DFT-LDA gives a (001)-oriented surface of WMo2Si6 (C222, orthorhombic) (film thickness 19.7 Å) a work function of 4.32 eV.
DFT (PBEsol) predicts that a 2D form of ordered SnSTe0.75Se0.25 has a work function of 4.92 eV.
When FeB (Pnma) is measured, the work function is 3.6 eV. DFT (PBEsol) predicts that the (001) surface of β-FeB (Pnma) (8.0 Å film) has a work function of 4.65 eV.
Measurements on NbSi2 (P6222) find a work function of 4.2 eV. r2SCAN meta-GGA predicts that a (0001)-oriented surface of hexagonal niobium disilicide (film thickness 11.0 Å) has a work function of 4.05 eV.
r2SCAN meta-GGA predicts that the (11-20) surface of SrZrO2 (R3m) (3.6 Å film) has a work function of 2.59 eV.
r2SCAN meta-GGA gives a (110)-oriented surface of TiGeSi (F222, orthorhombic) (film thickness 8.4 Å) a work function of 4.00 eV.
r2SCAN meta-GGA predicts that the (001) surface of TiCoSi (Pnma) (10.2 Å film) has a work function of 3.75 eV.
DFT (PBEsol) gives a (11-20)-oriented surface of copper chromium disulfide (R3m, rhombohedral) (film thickness 6.9 Å) a work function of 4.88 eV.
DFT (PBEsol) predicts that a (100)-oriented surface of CoCuSi2 (Pmn2_1, orthorhombic) (film thickness 5.1 Å) has a work function of 4.57 eV.
DFT (PBE) predicts that a (010)-oriented surface of MoPt2-type VPt2 (film thickness 9.5 Å) has a work function of 4.76 eV.
DFT-LDA gives a (001)-oriented surface of FeSi-type ruthenium monosilicide (film thickness 11.7 Å) a work function of 4.92 eV.
r2SCAN meta-GGA predicts that a (010)-oriented surface of Ru5Pt (Pmmn, orthorhombic) (film thickness 6.4 Å) has a work function of 5.28 eV.
DFT (PBEsol) gives a sheet of Ta3Te4S2 a work function of 4.48 eV.
Experiment gives TiTe2 (1T-CdI2 type, P-3m1) a work function of 5.5 eV ((001) face, very-low-energy electron diffraction). DFT-LDA predicts that a 2D form of 1T-titanium(IV) telluride (5 ML) has a work function of 5.06 eV.
DFT-LDA predicts that a (010)-oriented surface of Ca2AgSi (Amm2, orthorhombic) (film thickness 3.9 Å) has a work function of 2.46 eV.
As measured, the (111) surface of Au (Fm-3m) has a work function of 5.31 eV (fcc, (111) face). DFT (PBE) predicts that the (111) surface of Au (Fm-3m) (7.2 Å film) has a work function of 5.18 eV.
r2SCAN meta-GGA gives a (110)-oriented surface of γ-titanium monoaluminide (P4/mmm, tetragonal) (film thickness 12.0 Å) a work function of 4.14 eV.
DFT (PBE) gives a (110)-oriented surface of RuFe (Pm-3m, cubic) (film thickness 10.5 Å) a work function of 4.83 eV.
DFT-LDA gives the (111) surface of TiGa3 (Pm-3m) (9.1 Å film) a work function of 4.37 eV.
DFT (PBEsol) gives a (100) thin film of TaTiSi2 (roughly 7 angstroms thick, using the ordered phase's crystallographic axes, outermost titanium atoms replaced by niobium) a work function of 4.18 eV.
DFT (PBE) predicts that the (001) surface of C54 TiGe2 (Fddd) (4.4 Å film) has a work function of 3.80 eV.
DFT (PBE) predicts that the (10-10) surface of AgTiGe (P-62m) (17.5 Å film) has a work function of 3.86 eV.
DFT (PBE) predicts that a (100) thin film of TiIrO4 (t_film ≈ 10 Å, surface ∥ parent {110}_tet, Se replacing the outermost O) has a work function of 5.77 eV.
DFT (PBEsol) gives a (11-20)-oriented surface of HfWCN (P3m1, trigonal) (film thickness 7.4 Å) a work function of 4.24 eV.